First-principles data

1. TiSn3S4Se4 (P3m1): PBE+D3(BJ) length of lattice vector a 3.683 angstrom, unit-cell edge length c 23.66 angstrom, calculated density 5.066 g/cm³, average distance from each atom to its closest neighbor 2.602 angstrom, shortest bond length from Se to its first coordination sphere 2.618 angstrom, distance from selenium to the furthest atom in its first coordination sphere 2.690 angstrom
2. cubic barium titanium tin oxide Ba2TiSnO6 (Fm-3m): HSE06 hybrid DFT calculated Eg^dir 4.221 eV
3. cubic yttrium nitride YN (Fm-3m), on the lattice of ScN: PET-MAD-S 1.6 (machine-learned potential) Voigt–Reuss–Hill shear modulus 216.1 GPa, Young's modulus (Voigt–Reuss–Hill average) 550.9 GPa, single-crystal elastic constant C11 966.9 GPa, single-crystal elastic constant C12 128.7 GPa, single-crystal elastic constant C44 134.0 GPa, Poisson's ratio νH in the Hill approximation 0.275
4. marcasite FeS2 (Pnnm), +1.5% biaxial strain in the (001) plane: DFT (PBE) (remark: without LO-TO splitting) maximum zone-center phonon frequency (no LO-TO splitting) 435 cm^-1; vs measured: unstrained FeS2 (Pnnm): highest zone-centre phonon = 455 cm⁻¹ (Raman scattering)
5. WNb2C3 (P-3m1), at 10 GPa: CHGNet 0.3.0 (machine-learned potential) mean atomic volume 10.7 Å^3/atom
6. monoclinic Mg-Tl-In compound Mg10TlIn (C2): r2SCAN meta-GGA length of lattice vector a 10.82 angstrom, unit-cell parameter b 5.506 angstrom, unit-cell edge length c 9.508 angstrom, calculated density 3.462 g/cm³, average distance from each atom to its closest neighbor 3.132 angstrom, interaxial angle β in the conventional cell 107.9 degrees
7. trigonal PbGe2SeTe2 (P3m1): MACE-MPA-0 (machine-learned potential) mean atomic volume 29.3 Å^3/atom
8. monoclinic Ga5InP3As3 (Cm): r2SCAN meta-GGA calculated energy band gap 1.11 eV
9. trigonal indium gallium aluminum antimonide InGa2Al3Sb6 (P31m): PET-MAD-S 1.6 (machine-learned potential) Voigt–Reuss–Hill shear modulus 26.93 GPa, Young's modulus (Voigt–Reuss–Hill average) 68.32 GPa, single-crystal elastic constant C11 89.47 GPa, single-crystal elastic constant C12 34.27 GPa, single-crystal elastic constant C13 23.12 GPa, single-crystal elastic constant C33 102.1 GPa
10. monoclinic titanium molybdenum nitride Ti4MoN5 (C2/m): DFT (PBEsol) shortest bond length from Ti to its first coordination sphere 2.057 angstrom, distance from titanium to the furthest atom in its first coordination sphere 2.158 angstrom
11. monoclinic Ga3SbN4 (Cm), on the lattice of Ga3AlN4: DFT (PBEsol) calculated energy band gap 0.68 eV
12. rhombohedral Ni-Cu-Al compound NiCu2Al (R-3m): DFT (PBE) (remark: doubtful: it includes the strain energy of another functional's geometry) formation energy -0.01 eV per atom